Calculated properties

* LaEuO2S [P3m1]: the Hubbard-I limit (on PBEsol, with multiplets scaled to measurement) charge-transfer energy from the filled bands to the 4f shell 2.6 eV, valence of the lanthanide in the Hubbard-I limit 3
* EuAlTeO6 [P312]: the Hubbard-I limit (on PBEsol, with multiplets scaled to measurement) charge-transfer energy from the filled bands to the 4f shell 3.3 eV, valence of the lanthanide in the Hubbard-I limit 3